crystal	symmetry	system	method	remark	result	measured
MgHf2TiN4	P4/mmm	interstitial H	OFR2	in a cell of 16 atoms	E_bind (single H interstitial) -1.72 eV; lattice volume expansion due to a single hydrogen interstitial 3.2 Å^3	-
Ba₃ScBi₃	Cmce, #64	(100) slab	r2SCAN+rVV10	-	surface formation energy 0.4 J m⁻²	-
NbFeSb	F-43m	elements: metals	r2SCAN	-	formation energy E_f of the most favorable swap defect between two different elements 3.67 eV	-
Al₁₂O₁₇	Cm, #8	-	r2SCAN	-	calculated smallest direct gap 2.57 eV	-
delafossite AgRhO₂	-	(011̄2) slab	r2SCAN	on (01−12), next to O and Rh	r2SCAN activation energy for dissociation of adsorbed H₂ 0.52 eV; ETS for H₂ dissociation in r2SCAN -0.13 eV; energy of dissociatively adsorbed H₂ with adjacent fragments, using the r²SCAN functional -1.15 eV	-
Ti₃WC₄	P6₃/mmc, #194	-	r2SCAN	-	formation enthalpy -0.8 eV per atom	-
Al₃O₄(OH)	C2, #5	(310) slab	r2SCAN	may be polar	surface formation energy 1.7 J m⁻²	-
CsC8Te	C2/m	-	r2SCAN+rVV10	-	net magnetic moment μ 0.0 Bohr magnetons per atom	-
BaSi₂O₅ (barium disilicate)	P3₁21, #152	-	r2SCAN	-	volume 14 Å^3/atom	BaSi2O5 (Pnma): volume 15.05 Å³/atom (diffraction)
Sc₂Ga₄O₉	P3̄c1, #165	-	HSE06	-	HSE06 minimum same-k energy spacing from the lowest conduction band to the next near the conduction band minimum (up to 5 eV) 1.15 eV	-
Y₂HfO₅	Cmcm, #63	-	an estimate of Ce³⁺'s light (r2SCAN+U ΔSCF and a learned potential's force constants, scaled to measurement)	-	estimated Ce³⁺ 5d–4f photoluminescence (PL) energy 2.58 eV	-
NaGdI4	P2/m	-	an estimate of Ce³⁺'s light (PBEsol ΔSCF and a learned potential's force constants, scaled to measurement)	-	estimated Ce³⁺ 5d–4f photoluminescence (PL) energy 2.82 eV	-